* trigonal HfW₂O₈ [P-3m1]: GGA-PBE volume per atom 18.1 Å3/atom
* tetragonal ScNbPd₂Sn₂ [I-42d]: r²SCAN volume per atom 20.6 Å3/atom
* tetragonal Mg₂TcH₇ [I4/mmm]: r²SCAN volume per atom 7.5 Å3/atom
* tetragonal Nb₃In [P4/mmm]: r²SCAN volume per atom 18.9 Å3/atom; vs experimental value: Nb3In (Pm-3n): volume 18.64 Å³/atom (diffraction)
* hexagonal Ti₅Sn₄ [P6₃/mcm]: r²SCAN volume per atom 19.0 Å3/atom
* rhombohedral CsRuBr₆ [R-3m]: r2SCAN+rVV10 volume per atom 32.2 Å3/atom
* BiAlO3 [Cm]: optB86b-vdW volume per atom 11.9 Å3/atom
* tetragonal Zr₂O₃ [P-4m2]: GGA-PBE volume per atom 11.4 Å3/atom
* tetragonal MnTlAs [I4/mmm]: r²SCAN volume per atom 27.5 Å3/atom
* rhombohedral RbLuTa₂O₇ [R3]: r²SCAN volume per atom 20.1 Å3/atom
* orthorhombic CrOBr [Pmmn]: r2SCAN+rVV10 volume per atom 17.3 Å3/atom; vs experimental value: volume 17.40 Å³/atom (diffraction)
* wolframite InNbO₄: HSE06 volume per atom 12.0 Å3/atom; vs experimental value: volume 11.96 Å³/atom (diffraction)
* trigonal ordered Mg₁.₅Cd₁.₅Bi₂ [P3m1]: r²SCAN volume per atom 28.4 Å3/atom
* hexagonal TlBiHgF₆ [P-6]: HSE06 volume per atom 15.2 Å3/atom
* orthorhombic Ti₂Fe₂GeSi [Pmc2₁]: r²SCAN volume per atom 13.8 Å3/atom
* fergusonite-type EuNbO₄: r²SCAN volume per atom 12.8 Å3/atom
* Ca2LuTaO6 [P21/c]: GGA-PBE volume per atom 13.1 Å3/atom
* CoAsO4 [P3121]: HSE06 volume per atom 14.9 Å3/atom
* orthorhombic PmRhBi [Pnma]: r²SCAN volume per atom 23.4 Å3/atom
* orthorhombic Rb₂IrTe₂ [Immm]: r²SCAN volume per atom 35.3 Å3/atom
* monoclinic Te₁₈Cl₂ [C2]: r2SCAN+D4 volume per atom 36.7 Å3/atom
* orthorhombic GaPO₄ [C222₁]: r2SCAN0 volume per atom 14.1 Å3/atom; vs experimental value: volume 13.89 Å³/atom (diffraction)
* tetragonal RbPbCl₃ [P4/mbm]: r2SCAN+rVV10 volume per atom 33.3 Å3/atom
* demicheleite-(Cl) (BiSCl): HSEsol volume per atom 25.8 Å3/atom; vs experimental value: volume 25.79 Å³/atom (diffraction)
* monoclinic Na₅Ni₃F₁₈ [C2]: HSE06 volume per atom 13.8 Å3/atom
* triclinic NiCoV₂O₆ [P1]: r2SCAN+rVV10 volume per atom 9.6 Å3/atom
* lambda-LaBO₃: HSE06 volume per atom 12.4 Å3/atom; vs experimental value: volume 12.52 Å³/atom (diffraction)
* monoclinic RbRuOF₄ [P2₁/m]: r2SCAN+rVV10 volume per atom 15.1 Å3/atom
* Ba4Gd2Co2O11 [Cm]: r²SCAN volume per atom 16.8 Å3/atom
* stannite-type Cu₂ZnSiTe₄: r²SCAN volume per atom 26.6 Å3/atom
* NbH3 [Fm-3m]: r²SCAN volume per atom 6.1 Å3/atom
* PbThO2(TeO3) [Cm]: r2SCANh volume per atom 16.8 Å3/atom